First-principles data

Q: What does PBEsol give for KLaRu2O6 [P4/mmm] (remark: doubtful)?
A: The largest spin moment on one atom is 0.189 μB.

Q: What does PBE+rVV10L+U give for rhombohedral SbAsFeGaO6 [R3] ((1+1) SL) (remark: not the ground state)?
A: The largest spin moment on one atom is 4.253 μB.

Q: What does LDA give for trigonal CuGeO2 [P3m1]?
A: The largest spin moment on one atom is 0.001 μB.

In the lab, WMnSr2O6 (P21/c) shows an ordered moment of 4.54 μB (for Mn, 2.4 K, neutron powder diffraction).
Q: What does HSEsol give for cubic WMnSr2O6 [Fm-3m]?
A: The largest spin moment on one atom is 4.401 μB.

Task: estimate the PBE result for trigonal MnZnSeS [P3m1] ((4+4) SL).
Answer: largest spin moment on one atom 4.357 μB

Task: estimate the PBE result for Bi2AlRuO6 [R3] (1 + 1 superlattice).
Answer: largest spin moment on one atom 0.732 μB

Q: What does PBEsol give for Fe4CoNiPt2 [Pmmm] (1 + 1 superlattice)?
A: The largest spin moment on one atom is 2.710 μB.

Q: What does LDA give for tetragonal FeRuNbSc [P4mm] (remark: doubtful)?
A: The largest spin moment on one atom is 0.000 μB.

Q: What does PW91 give for hexagonal europium digermanide (EuGe2) [P6/mmm]?
A: The largest spin moment on one atom is 7.000 μB.

Task: estimate the r²SCAN+rVV10 result for a sheet of Cr2Se2Te (two layers, turned 180°, Te over Se).
Answer: largest spin moment on one atom 3.247 μB

Task: estimate the r2SCAN result for a sheet of MnS2 (remark: not the ground state).
Answer: largest spin moment on one atom 2.928 μB

Task: estimate the PBEsol result for tetragonal Ni2PdMn [I-4m2] (remark: not the ground state).
Answer: largest spin moment on one atom 3.315 μB